DFT results

| crystal | symmetry | case | theory | formation energy per atom [eV/atom] | lab value |
|---|---|---|---|---|---|
| hexagonal CaMn3GaGe | P-6m2 | - | r2SCAN | -0.27 | - |
| Ti3Ta3Mn6Ge5Si | P-62m | - | r2SCAN | -0.48 | - |
| Cu2MgSiTe4 | C2/m | - | r2SCAN+rVV10 | -0.19 | - |
| orthorhombic YBi2CuO6 | Pbca | no spin | r2SCAN+rVV10 | -1.79 | - |
| rhombohedral MgVO2 | R-3m | - | r2SCAN | -2.60 | - |
| monoclinic Hf3MoAs6 | P21/m | - | r2SCAN+rVV10 | -0.79 | - |
| hexagonal Nb2FeC | P63/mmc | - | PBEsol | -0.19 | - |
| trigonal ScIn3Se6 | P3m1 | - | r2SCAN+rVV10 | -0.99 | - |
| rhombohedral Ge2Sb4Se3 | R-3m | - | r2SCAN+rVV10 | -0.11 | - |
| Hf3WN6 | Pna21 | - | r2SCAN | -1.38 | - |
| tetragonal V9Cr3Ni4 | P4/mmm | - | r2SCAN | -0.03 | - |
| Pt3Ge5 | Pm | - | r2SCAN | -0.35 | - |
| orthorhombic MnPt2AsF3 | Imma | - | r2SCAN+rVV10 | -1.71 | - |
| rhombohedral Fe3SnSi | R-3m | - | r2SCAN | -0.05 | - |
| triclinic MnFe3O2(PO4)2 | P-1 | - | r2SCAN+U | -2.14 | - |
| cubic Ru3O4 | Fd-3m | - | r2SCAN | -0.59 | - |
| LiMn2O4 | P213 | - | r2SCAN+U | -2.07 | LiMn2O4 (Fd-3m): formation enthalpy = -1381 kJ/mol (298 K) |
| rhombohedral FeInO3 | R3m | - | r2SCAN+U | -1.80 | - |
| orthorhombic BaZrO2 | Pma2 | - | r2SCAN | -2.90 | - |
| cubic BaSc2O4 | Fd-3m | - | PBEsol | -3.30 | - |
| monoclinic IrVO3 | Pm | - | r2SCAN+U | -1.72 | - |
| monoclinic yttrium nickelate | - | - | r2SCAN+U | -2.51 | - |
| orthorhombic Ca4SnO5 | Pmm2 | - | r2SCAN | -2.82 | - |
| monoclinic Hf2SnO5 | P21/c | - | r2SCAN+rVV10 | -3.23 | - |